formula	symmetry	case	experimental value	method	remark	result
Ge1 N2 Na2	I4/mmm	-	-	HSE	-	computed E_gap 1.44 eV
As1 Cu1 O1 Pd1	P4/nmm	-	-	OFR2	-	formation energy -0.33 eV per atom
Nb2Ti3Ir	R-3m	on the lattice of Zr2Ti3Ir	-	r²SCAN	-	electronic DOS in a window of about ±0.2 eV centered on the Fermi energy 0.955 states/eV per atom
Ba3SrSn2S8	C2	-	-	GGA-PBEsol	-	B_0 32 GPa
La1 N1 S1 Sr1	R3m	-	-	PET-MAD-S 1.6 (machine-learned potential)	-	formation energy -1.95 eV per atom
Cd1 Se1 Te2 Zn2	P2	+2.4% uniaxial strain along [010]	-	r²SCAN	-	lowest zone-center optical phonon frequency (negative if imaginary) 28.03 cm⁻¹
ordered AgHgScTe₀.₅S₂.₅	P1	-	-	vdW-DF-cx	doubtful	hole effective mass (harmonic mean over directions) 0.594 mₑ
Al1 As3 Ga4 N2	C2	at 8 GPa	-	GGA-PBEsol	without LO-TO splitting	highest-frequency Γ mode without LO–TO splitting 656 cm⁻¹
Ti5AlMo3Ni3	Cmm2	-	-	HISS	doubtful: the cell and its end members may not have kept one structure	alloy formation enthalpy from the P4/mmm parent compounds Ti₂MoNi and Al₂MoNi 3.422 meV per atom
Al1 C1 N1 Si1	P3m1	-	-	HSE06+BSE	-	refractive index n at 589 nm with electron-hole interaction 2.494
In2 Rh2 Sn1	P-3m1	-	-	HSE	-	formation energy -0.60 eV per atom
Pd2 Ta5	I4/mmm	-	-	SOGGA	-	electronic DOS in a window of about ±0.2 eV centered on the Fermi energy 0.819 states/eV per atom
B1 Pt1 Rh2 Y1	P4/mmm	-	-	PET-OMat-S (machine-learned potential)	-	shear modulus (VRH average) 69.43 GPa; polycrystalline Young's modulus (Hill) 184.5 GPa; elastic tensor component C11 292.3 GPa; elastic tensor component C12 128.6 GPa; elastic tensor component C13 112.5 GPa; elastic tensor component C33 325.8 GPa
Au1 Br1 Rb2	Fm-3m	-	-	vdW-DF3-opt2	-	elastic tensor component C44 9.68 GPa; Poisson's ratio (Voigt–Reuss–Hill average) 0.240; aggregate compressional wave velocity V_P 2.389 km s⁻¹; isotropic aggregate V_S 1.397 km s⁻¹; Debye temperature from elastic constants 142.2 K
C	Fd-3m	+1.12% shear strain between [001] and [110]	unstrained C (Fd-3m): smallest direct gap = 7.3 eV (ultraviolet reflectance with Kramers-Kronig analysis)	GFN1-xTB (tight binding)	-	computed lowest direct bandgap 5.887 eV
Co1 Pt1 Si4	P4/mmm	at 6 GPa	-	DFT-LDA	-	atomic volume 13.5 Å³ per atom
Ni1 Sn1	P6₃/mmc	+1.5% uniaxial strain along [0001]	-	HSE	-	computed E_gap 0.00 eV
Ba1 Mg1 O6 Sr1 Te1	Cm	-	-	GGA-PBEsol	doubtful	hole effective mass (harmonic mean over directions) 1.232 mₑ
Mo4 Ti1	R-3m	-	-	r²SCAN	without LO-TO splitting	highest-frequency Γ mode without LO–TO splitting 284 cm⁻¹
GaAlPSb	Pmm2	+3% biaxial strain in the (010) plane	-	MS0	-	atomic volume 25.8 Å³ per atom
ordered Ta₀.₂Nb₀.₈N	Amm2	-	-	MACE-MPA-0 (machine-learned potential)	-	formation energy -1.09 eV per atom
Sr2GeO4	Ama2	-	-	r²SCAN	-	atomic volume 15.5 Å³ per atom
Mn4 Mo1	I4/m	-	-	GGA-PBEsol	without LO-TO splitting	highest-frequency Γ mode without LO–TO splitting 273 cm⁻¹
NiAs-type PtSn	P63/mmc	+0.75% biaxial strain in the (0001) plane	unstrained PtSn (B8_1, P63/mmc): band gap = 0 eV (a metal, no gap)	HSE	-	computed E_gap 0.00 eV
Mn4 Sc1 Ti1	F-43m	-	-	PET-OMat-S (machine-learned potential)	-	lowest zone-center optical phonon frequency (negative if imaginary) 166.1 cm⁻¹
MgLa2HfO6	R-3	-	-	WC	-	CBM effective mass 2.36 mₑ
Au3 Hg2	I4/mmm	-	-	DFT-LDA	-	computed E_gap 0.00 eV
C1 Mo3 N3 Ti1	Pm-3m	-	-	r²SCAN	-	electronic DOS in a window of about ±0.2 eV centered on the Fermi energy 0.567 states/eV per atom
Cl2 Se2 Ti1	P-1	on the lattice of ZrSe2Cl2	-	rVV10	without LO-TO splitting	highest-frequency Γ mode without LO–TO splitting 318 cm⁻¹
B1 F2	P2₁/c	at 2 GPa	-	PBE0	-	computed lowest direct bandgap 7.577 eV
Ga5N3As2	R3m	-	-	GGA-PBEsol	-	length of lattice vector a 3.485 Å; c-axis lattice parameter 43.92 Å; D_calc 5.830 g/cc; mean nearest-neighbor separation 2.070 Å
As1 Ca2 Cd2 Cl1 S2	Imm2	on the lattice of Ca2Mg2AsS2Cl	-	GGA-PBEsol	doubtful	average high-frequency dielectric constant 8.262; orientationally averaged refractive index in the long-wavelength limit 2.874